First-principles data

Compound, Symmetry, Theory, Result, lab value
Cr4OF11, "P1, #1", r2SCAN+U, C24 19.4 GPa; C25 0.6 GPa; C26 2.8 GPa; C34 -6.4 GPa; C35 -2.2 GPa; C36 1.1 GPa, -
Cr2TeSe2, "Immm, #71", r²SCAN, per-atom electron population of the occupied Cr(3d) states 4.8; Cr 3d-band center vs. EF (occupied states) -2.43 eV; per-atom electron population of the occupied Te(5s) states 1.8; Te 5s-band center vs. EF (occupied states) -11.12 eV; per-atom electron population of the occupied Te(5p) states 4.6; Te 5p-band center vs. EF (occupied states) -2.49 eV, -
CuAgO2, "P6_3/mmc, #194", r²SCAN, V/N 12 Å^3/atom, CuAgO2 (R-3m): volume 12.39 Å³/atom (diffraction)
Ba5In4Te4Se7, Imm2, r2SCAN+rVV10, electron effective mass m* 0.24 m_0, -
CoBr2·4H2O, "P2_1/c, #14", r2SCAN+U+rVV10, G 10.1 GPa; elastic modulus 25.9 GPa; Poisson ratio (ν) 0.28; crystal density 2.86 g/cm3; B 18.3 GPa; universal anisotropy index A^U 1.3, -
MoV5, "P-3m1, #164", r²SCAN, net magnetic moment μ 0.0 μB/atom, -
AgY3Ca3Te8, "R-3m, #166", r2SCAN+rVV10, principal EFG component Vzz at the Y site 4.30 ×10²¹ V/m²; η of the EFG at Y 0.14, -
In3Ir2Ba2, "C2/m, #12", r²SCAN, imaginary dielectric function ε2 (interband only) at 0.5 eV 51; imaginary dielectric function ε2 (interband only) at 0.75 eV 46; imaginary dielectric function ε2 (interband only) at 1 eV 36; imaginary dielectric function ε2 (interband only) at 1.25 eV 24; imaginary dielectric function ε2 (interband only) at 1.5 eV 16; imaginary dielectric function ε2 (interband only) at 2 eV 13, -
Ga4Rh5Cr, "Pmmm, #47", r²SCAN, V/N 14 Å^3/atom, -
CuPt2TiLa, "I-4m2, #119", r²SCAN, per-atom electron population of the occupied Pt(5d) states 8.9; Pt 5d-band center vs. EF (occupied states) -3.87 eV; per-atom electron population of the occupied Cu(3d) states 9.7; Cu 3d-band center vs. EF (occupied states) -2.78 eV, -
Sn3RhCa, "I4mm, #107", r²SCAN, V/N 25 Å^3/atom, -
Sc2Rh5GeB2, P4/mbm, r²SCAN, imaginary dielectric function ε2 (interband only) at 3 eV 14; imaginary dielectric function ε2 (interband only) at 5 eV 13, -
RaNpP2O8, "C2/c, #15", r²SCAN, magnitude of the spin contribution to the neptunium magnetic moment in the presence of SOC 2.54 μ_B, -
Cu7Mg6, "R-3m, #166", r²SCAN, C11 144 GPa; C12 75.5 GPa; C13 43.8 GPa; C33 147 GPa; C44 23.2 GPa; C14 1.7 GPa, -
NbDySr2O6, "P2_1/c, #14", r²SCAN, electron m* (∥ b) 0.89 m_0; electron effective mass along the a axis 1.0 m_0; electron effective mass perpendicular to the ab plane 1.2 m_0, -
PuBr2Cl6, C2/c, r2SCAN+rVV10, average Pu Bader charge 2.23 e; average Br Bader charge 0.20 e; average Cl Bader charge -0.44 e, -